{"formula": "PtNi3Si4", "sg": "#6", "case": "-0.75% equibiaxial strain in (001)", "xc": "GGA-PBEsol", "density of states within about 0.2 eV of the Fermi energy [states/eV per atom]": 0.278, "energy relative to the unstrained structure [meV/atom]": 1.436, "average in-plane normal stress (+ tensile, − compressive) [GPa]": -2.389}
{"formula": "SnPtSe4", "sg": "P-3m1", "case": "-0.5% biaxial strain in the (0001) plane", "xc": "LDA", "density of states within about 0.2 eV of the Fermi energy [states/eV per atom]": 0.171}
{"formula": "tantalum dihydride", "sg": "#225", "xc": "GGA-PBEsol", "density of states within about 0.2 eV of the Fermi energy [states/eV per atom]": 0.359, "mean Fermi speed [10⁵ m/s]": 5.468}
{"formula": "HfNbW2Si4", "sg": "#25", "xc": "SCAN", "density of states within about 0.2 eV of the Fermi energy [states/eV per atom]": 0.392}
{"formula": "IrMn", "sg": "#123", "case": "uniaxial strain ∥ [110]: +3%", "xc": "LDA", "density of states within about 0.2 eV of the Fermi energy [states/eV per atom]": 1.182, "mean Fermi speed [10⁵ m/s]": 4.376, "spin polarization near EF [%]": 1.73, "stress along the uniaxial loading direction (positive for tension) [GPa]": 11.89}
{"formula": "MnRh", "sg": "#221", "experiment": "MnRh (tetragonal CuAu (L1_0) type, P4/mmm): ordered moment = 2.3 μB (for Mn, 77 K, neutron diffraction)", "xc": "GGA-PBE", "density of states within about 0.2 eV of the Fermi energy [states/eV per atom]": 0.745, "mean Fermi speed [10⁵ m/s]": 4.125, "spin polarization near EF [%]": 79.83, "maximum local spin moment [μ_B]": 3.427}
{"formula": "EuCd2Sb2", "sg": "#164", "case": "external pressure of 6 GPa", "xc": "r²SCAN", "remark": "doubtful", "density of states within about 0.2 eV of the Fermi energy [states/eV per atom]": 0.118, "spin polarization near EF [%]": 81.18}
{"formula": "Ag6AlBi", "sg": "#25", "xc": "GGA-PBE", "density of states within about 0.2 eV of the Fermi energy [states/eV per atom]": 0.284}
{"formula": "europium iron arsenide", "sg": "#139", "experiment": "ordered moment = 6.8 μB (for Eu, in the orthorhombic phase that it takes on cooling)", "xc": "GGA-PBEsol", "density of states within about 0.2 eV of the Fermi energy [states/eV per atom]": 0.943, "spin polarization near EF [%]": 44.82, "maximum local spin moment [μ_B]": 6.658}
{"formula": "CoAs", "sg": "P63mc", "xc": "GGA-PBEsol", "density of states within about 0.2 eV of the Fermi energy [states/eV per atom]": 0.905, "mean Fermi speed [10⁵ m/s]": 2.104, "spin polarization near EF [%]": -27.00, "Hill-averaged shear modulus GH [GPa]": 35.19, "Young's modulus (Voigt–Reuss–Hill average) [GPa]": 96.63, "maximum local spin moment [μ_B]": 0.313}
{"formula": "RbAu3BrICl2", "sg": "#123", "xc": "GGA-PBEsol", "density of states within about 0.2 eV of the Fermi energy [states/eV per atom]": 0.255, "stiffness matrix element C11 [GPa]": 111.7, "stiffness matrix element C12 [GPa]": 45.25, "stiffness matrix element C13 [GPa]": 13.92, "stiffness matrix element C33 [GPa]": 20.57, "stiffness matrix element C44 [GPa]": 0.14}
{"formula": "AlB3N2P2", "sg": "P3m1", "xc": "LDA", "density of states within about 0.2 eV of the Fermi energy [states/eV per atom]": 0.165}